How well do first-principles methods describe Ti5Sn3 (P63/mcm)?

Lattice constant a. In the lab it is 8.049 Å (Mn5Si3 type) and 8.04 Å (D8_8). Calculations give 8.04 Å with r²SCAN, 8.077 Å with GGA-PBE and 7.978 Å with GGA-PBEsol.

Lattice constant c. Measurements give 5.451 Å (X-ray diffraction), 5.46 Å (D8_8), 5.454 Å (D8_8, Mn5Si3 type) and 5.45 Å (D8_8). Calculations give 5.426 Å with r²SCAN, 5.445 Å with GGA-PBE and 5.373 Å with GGA-PBEsol.

Volume. In the lab it is 19.13 Å³/atom (diffraction). Calculations give 18.8 Å³/atom with r²SCAN+rVV10, 18.46 Å³/atom with GGA-PBEsol, 18.98 Å³/atom with r²SCAN, 19.23 Å³/atom with GGA-PBE, 20.14 Å³/atom with BLYP, 19.42 Å³/atom with PW91, 19.23 Å³/atom with PET-OMat-S (machine-learned potential), 19.22 Å³/atom with MACE-MPA-0 (machine-learned potential), 17.97 Å³/atom with DFT-LDA, 19.25 Å³/atom with SevenNet-0 (machine-learned potential) and 18.38 Å³/atom with SOGGA.